Calculated properties

## InAlSe₃ (space group #194)
DFT-PBEsol results
density ρ: 5.226 g/cm3
average nearest-neighbor distance: 2.553 angstrom
length of lattice vector a: 4.162 angstrom
lattice parameter c: 16.05 angstrom
average nearest-neighbor distance at the 6-coordinate In site: 2.795 angstrom

## ordered PbS₀.₅Se₀.₅ (space group #115)
DFT-PBEsol results
density ρ: 5.905 g/cm3
average nearest-neighbor distance: 2.859 angstrom
length of lattice vector a: 4.722 angstrom
lattice parameter c: 6.626 angstrom
average nearest-neighbor distance at the 4-coordinate Pb site: 2.885 angstrom

## PbWSe₄ (space group #88)
DFT-PBEsol results
density ρ: 7.018 g/cm3
average nearest-neighbor distance: 2.443 angstrom
length of lattice vector a: 6.364 angstrom
lattice parameter c: 16.52 angstrom
average Se-site bond length (first coordination sphere): 2.324 angstrom

## ordered Cd₀.₂₅Mg₀.₇₅Te (space group #38)
DFT-PBEsol results
density ρ: 4.103 g/cm3
average nearest-neighbor distance: 2.778 angstrom
length of lattice vector a: 4.630 angstrom
cell parameter along the b axis: 11.00 angstrom
lattice parameter c: 11.06 angstrom
average nearest-neighbor distance at the 4-coordinate Te site: 2.798 angstrom

## W₂Sn₂S₇Se (space group #8)
PBE+D3(BJ) results
density ρ: 6.075 g/cm3
average nearest-neighbor distance: 2.446 angstrom
length of lattice vector a: 24.01 angstrom
cell parameter along the b axis: 3.360 angstrom
lattice parameter c: 6.340 angstrom
angle between the a and c axes of the conventional cell: 103.8 °

## Ba2CaTi3O9 (space group Cmm2)
DFT-PBEsol results
density ρ: 5.359 g/cm3
average nearest-neighbor distance: 2.047 angstrom
length of lattice vector a: 5.555 angstrom
cell parameter along the b axis: 16.60 angstrom
lattice parameter c: 4.048 angstrom
average nearest-neighbor distance at the 12-coordinate Ca site: 2.798 angstrom

## NaLiTa₂S₆ (space group #155)
DFT-PBEsol results
density ρ: 4.904 g/cm3
average nearest-neighbor distance: 2.440 angstrom
length of lattice vector a: 6.506 angstrom
lattice parameter c: 16.19 angstrom
average S-site bond length (first coordination sphere): 2.423 angstrom

## WNbAlC (space group #164)
DFT-PBEsol results
density ρ: 9.579 g/cm3
average nearest-neighbor distance: 2.295 angstrom
length of lattice vector a: 3.046 angstrom
lattice parameter c: 13.62 angstrom
average nearest-neighbor distance at the 3-coordinate W site: 2.123 angstrom

## Mg₃Co₅O₈ (space group #156)
DFT-PBEsol results
remark: not the ground state
density ρ: 4.517 g/cm3
average nearest-neighbor distance: 1.939 angstrom
length of lattice vector a: 3.211 angstrom
lattice parameter c: 20.41 angstrom
average nearest-neighbor distance at the 4-coordinate Co site: 1.948 angstrom

## CeYNi₆B₄ (space group #191)
DFT-PBEsol results
density ρ: 7.859 g/cm3
average nearest-neighbor distance: 2.226 angstrom
length of lattice vector a: 5.015 angstrom
lattice parameter c: 6.059 angstrom
average nearest-neighbor distance at the 4-coordinate Ni site: 2.095 angstrom

## CdZnS2 (space group P3m1)
DFT-PBE results
density ρ: 4.346 g/cm3
average nearest-neighbor distance: 2.413 angstrom
length of lattice vector a: 4.011 angstrom
lattice parameter c: 6.634 angstrom
average nearest-neighbor distance at the 4-coordinate S site: 2.470 angstrom

## Ta₄Si₃ (space group #160)
DFT-PBE results
density ρ: 10.97 g/cm3
average nearest-neighbor distance: 2.549 angstrom
length of lattice vector a: 3.537 angstrom
lattice parameter c: 33.86 angstrom
average nearest-neighbor distance at the 6-coordinate Si site: 2.558 angstrom

## ordered Cd₀.₅Zn₀.₅Se (space group #160)
DFT-r2SCAN results
density ρ: 5.424 g/cm3
average nearest-neighbor distance: 2.519 angstrom
length of lattice vector a: 4.156 angstrom
lattice parameter c: 41.22 angstrom
average nearest-neighbor distance at the 4-coordinate Se site: 2.559 angstrom

## Zr2Ga (space group I4/mcm)
DFT-PBEsol results
density ρ: 7.074 g/cm3
average nearest-neighbor distance: 2.799 angstrom
length of lattice vector a: 6.623 angstrom
lattice parameter c: 5.398 angstrom
average nearest-neighbor distance at the 10-coordinate Ga site: 2.820 angstrom
experimental value: a = 6.708, c = 5.437 Å (diffraction)

## ordered Mg₀.₂₅Zn₀.₇₅O (space group #26), Pmc21 order with 33% unlike pairs
DFT-PBE results
density ρ: 4.783 g/cm3
average nearest-neighbor distance: 1.995 angstrom
length of lattice vector a: 3.296 angstrom
cell parameter along the b axis: 11.37 angstrom
lattice parameter c: 5.270 angstrom

## Nb₃W₃PtAl (space group #146)
DFT-r2SCAN results
density ρ: 13.32 g/cm3
average nearest-neighbor distance: 2.597 angstrom
length of lattice vector a: 7.209 angstrom
lattice parameter c: 8.741 angstrom
average nearest-neighbor distance at the 14-coordinate W site: 2.948 angstrom

## vanadium disulfide (space group #205), -1% biaxial strain in the (001) plane
DFT-PBEsol results
density ρ: 4.054 g/cm3
average nearest-neighbor distance: 2.360 angstrom
shortest S–neighbor distance in the first coordination shell: 2.360 angstrom
d_max from S to its first coordination shell: 2.621 angstrom
relative change in the (001) interplanar spacing: 0.651 %

## Ga₅AlN₅P (space group #8)
DFT-PBE results
density ρ: 5.107 g/cm3
average nearest-neighbor distance: 1.989 angstrom
length of lattice vector a: 12.27 angstrom
cell parameter along the b axis: 3.317 angstrom
lattice parameter c: 7.923 angstrom
angle between the a and c axes of the conventional cell: 106.1 °

## Cd6S4SeTe (space group P3m1)
DFT-PBEsol results
density ρ: 5.256 g/cm3
average nearest-neighbor distance: 2.549 angstrom
length of lattice vector a: 4.213 angstrom
lattice parameter c: 20.75 angstrom
average nearest-neighbor distance at the 4-coordinate Cd site: 2.588 angstrom

## Te (space group P3221), at 4 GPa
DFT-PBEsol results
density ρ: 7.285 g/cm3
average nearest-neighbor distance: 2.908 angstrom
shortest interatomic distance involving Te: 2.908 angstrom
experimental value: Te (hexagonal-rhombohedral, P3121) at ambient pressure: density = 6.24 g/cm³ (293 K)

## Ag2Ga2Se3Te (space group P3m1)
PBE+D3(BJ) results
density ρ: 5.502 g/cm3
average nearest-neighbor distance: 2.500 angstrom
length of lattice vector a: 4.273 angstrom
lattice parameter c: 13.74 angstrom
average nearest-neighbor distance at the 4-coordinate Ag site: 2.588 angstrom

## RuCoNi₂ (space group #216)
DFT-PBE results
density ρ: 9.598 g/cm3
average nearest-neighbor distance: 2.498 angstrom
length of lattice vector a: 5.769 angstrom
average nearest-neighbor distance at the 8-coordinate Ru site: 2.498 angstrom

## ordered GaSb₀.₇₅As₀.₂₅ (space group #215), +1% uniaxial strain along [001]
DFT-PBEsol results
density ρ: 5.481 g/cm3
average nearest-neighbor distance: 2.562 angstrom
shortest Sb–neighbor distance in the first coordination shell: 2.635 angstrom
d_max from Sb to its first coordination shell: 2.637 angstrom
mean ε_trans: -0.316 %

## rock-salt YS (space group Fm-3m)
DFT-PBEsol results
density ρ: 4.952 g/cm3
average nearest-neighbor distance: 2.727 angstrom
length of lattice vector a: 5.454 angstrom
average nearest-neighbor distance at the 6-coordinate Y site: 2.727 angstrom
experimental value: density = 4.95 g/cm³ (cubic, theoretical density), a = 5.47 Å (NaCl type, at 1:1 composition, vacancies on both sublattices)